Computed values

1. FeMnPd<sub>3</sub>Pt<sub>3</sub> (P2/m): MACE-MPA-0 (machine-learned potential) volume per atom 15.1 Å³/atom
2. HfNb<sub>2</sub>O<sub>9</sub>Pb<sub>3</sub> (Cmmm), -1% biaxial strain in the (100) plane: LDA volume per atom 13.0 Å³/atom
3. MnAs (manganese arsenide) (P6<sub>3</sub>/mmc), started as P63/mmc: PBEsol volume per atom 14.9 Å³/atom [experiment: MnAs (Pnma): volume = 16.73 Å³/atom (diffraction)]
4. AsCl<sub>6</sub>K<sub>2</sub>Na (Fm-3m), at 1 GPa: PBEsol volume per atom 25.9 Å³/atom